Computed values

LiZnP in F-43m | HSE06 | cell volume per atom 15.7 Å³ per atom; vs experiment: volume = 16.08 Å³/atom (diffraction)